When hexagonal GeO2 (germanium oxide) (P63/mmc) is calculated with PBE, the volume is 21.8 Å³ per atom. Experiment gives GeO2 (P42/mnm) a volume of 9.26 Å³/atom (diffraction). When selenium incorporated on the sulfur sublattice (SeS) in zirconium sulfocarbide MAX phase (1 in 8) is calculated with PBEsol, the energy of substitution is 0.81 eV. When dwornikite (H2NiO5S) is calculated with PBE, the net magnetization is 0.22 μB/atom. When antimony incorporated on the tellurium sublattice (SbTe) in trigonal S2SeSn2Te (P3m1) (under +1% of biaxial strain in the (0001) plane (on the ordered crystal's own axes), 1 in 4) is calculated with PET-OMat-S (machine-learned potential) (remark: doubtful: it includes the strain energy of another functional's geometry), the energy of substitution is 0.53 eV. When tetragonal Ge2Si (I4/mmm) is calculated with LDA (VWN) (remark: doubtful: the k-mesh, or the interpolation on it, may be too coarse), the density of states within about 0.2 eV of the Fermi energy is 0.444 states/eV per atom and the average electron speed at the Fermi level is 11.08 10⁵ m/s. When orthorhombic Cd2S3Zn (Imm2) is calculated with LDA, the computed largest spacing between adjacent energy levels near the Fermi level is 1.053 eV and the computed gap between the highest occupied and lowest unoccupied levels is 1.053 eV. We ran PBE on monoclinic C4Hf2NbTa (C2/m) and found that its density of states within about 0.2 eV of the Fermi energy is 0.302 states/eV per atom. We ran SevenNet-0 (machine-learned potential) on the (100) surface of B11 TiAg (P4/nmm) (10.2 Å film) and found that its specific surface energy is 1.42 J m-2. When aluminum incorporated on the silicon sublattice (AlSi) in cubic HfSiO4 (hafnium orthosilicate) (F-43m) (1 in 4) is calculated with BLYP, the net spin magnetization integrated over the cell is 1 μB and the maximum local spin moment is 0.122 μB. We ran WC on monoclinic AlGaN3Y (100) (P21) (15.3 Å film) and found that its CBM depth below vacuum is 1.37 eV. When the (101) surface of tetragonal BaFe2As2 (I4/mmm) (3.8 Å film) is calculated with PW91 (remark: doubtful), the density of states within about 0.2 eV of the Fermi energy is 1.027 states/eV per atom. When an isolated sheet of SSe4Te3Zr4 is calculated with MACE-MPA-0 (machine-learned potential), the enthalpy of formation is -1.21 eV/atom. When a neutral gallium vacancy defect (VGa) (site 1 of 2) in monoclinic Al3Ga2InN6 (Cm) (36-atom cell) is calculated with PBE0@PBE, the computed largest spacing between adjacent energy levels near the Fermi level is 1.131 eV, the computed gap between the highest occupied and lowest unoccupied levels is 0.927 eV, the net spin magnetization integrated over the cell is 3 μB and the maximum local spin moment is 0.227 μB. When cubic gallium(III) arsenide (110) (16.3 Å film) is calculated with Tersoff (force field), the specific surface energy is 0.92 J m-2. Experiment gives the (110) surface of GaAs (F-43m) a surface energy of 0.73 J/m² (single crystal, (110) face, indentation bend fracture). When the (010) surface of ZrTiSi2 (Pmn21) (13.5 Å film) is calculated with PET-OMat-S (machine-learned potential), the specific surface energy is 2.21 J m-2. We ran LDA on a neutral carbon interstitial (C_i) in tetragonal Be12Pt (I4/mmm) (52-atom cell) and found that its density of states within about 0.4 eV of the Fermi energy is 0.160 states/eV per atom. We ran PBE on cerium incorporated on the silicon sublattice (CeSi) (4-fold site) in rhombohedral GeN8Si5 (R-3m) (1 in 20) and found that its lattice constant a is 5.624 angstrom, its unit-cell edge length c is 13.87 angstrom, its average nearest-neighbor distance at the 4-coordinate dopant site is 2.125 angstrom and its ΔV_atom/V_atom is 3.636 %. When rutile molybdenum(IV) oxide (001) (7.9 Å film) is calculated with RPBE, the vacuum work function is 3.62 eV. In the lab, MoO2 (P21/c) shows a work function of 5.9 eV (photoemission spectroscopy). We ran PBE on Na substituting for Ba in BaSr (Pm-3m) (1 in 16) and found that its density of states within about 0.4 eV of the Fermi energy is 1.480 states/eV per atom. We ran PET-OMAD-S (machine-learned potential) on rutile vanadium(IV) oxide (100) (4.5 Å film) and found that its specific surface energy is 0.87 J m-2. We ran PBEsol on monoclinic Al2GaLi3O6 (C2/m) and found that its volume is 8.3 Å³ per atom. When monoclinic AgF4Li (P21/c) is calculated with HSE06@PBE, the computed direct band gap is 3.758 eV. We ran r2SCAN on the (0001) surface of Lu (P63/mmc) (16.4 Å film) and found that its computed bandgap is 0.00 eV. Measurements on bulk Lu (P63/mmc) find a band gap of 0 eV (a metal, no gap). We ran PBE on a neutral aluminum vacancy defect (VAl) in cubic AlMg3Pt2 (Fd-3m) (24-atom cell, from the pure elements) (remark: doubtful: it includes the strain energy of another functional's geometry) and found that its formation energy is 2.35 eV. We ran PBEsol on cubic GeSn (110) (F-43m) (8.8 Å film, hydrogen-capped) and found that its ionization potential is 4.47 eV. When the (11-20) surface of rhombohedral BiAlO3 (R3c) (10.8 Å film) is calculated with HSE06@PBE, the computed bandgap is 3.56 eV. When trigonal Mg2S3Sn (10-10) (P-3m1) (16.4 Å film) is calculated with r2SCAN, the specific surface energy is 0.67 J m-2. We ran PBE on tetragonal Cr2N2NbW (110) (P4mm) (8.5 Å film) (remark: doubtful) and found that its density of states within about 0.2 eV of the Fermi energy is 0.658 states/eV per atom. We ran r2SCAN+rVV10 on a neutral nitrogen vacancy defect (VN) (next to 3 Si) in hexagonal Ge3N8Si3 (P-6) (28-atom cell) and found that its maximum local spin moment is 0.106 μB. When an isolated sheet of monoclinic NbS4W (Cm) (2 layers) is calculated with rSCAN, the density of states within about 0.2 eV of the Fermi energy is 0.447 states/eV per atom. We ran r2SCAN+rVV10 on a neutral molybdenum vacancy defect (VMo) (next to 3 Se and 3 Te) in trigonal Mo2Se3Te (P3m1) (24-atom cell) (remark: doubtful: the moment doesn't fit the electron count, so bands are partly filled on this k-mesh) and found that its computed gap between the highest occupied and lowest unoccupied levels is 0.000 eV. We ran rVV10 on L10 CoPt (110) (P4/mmm) (5.7 Å film) and found that its net magnetization is 1.23 μB/atom.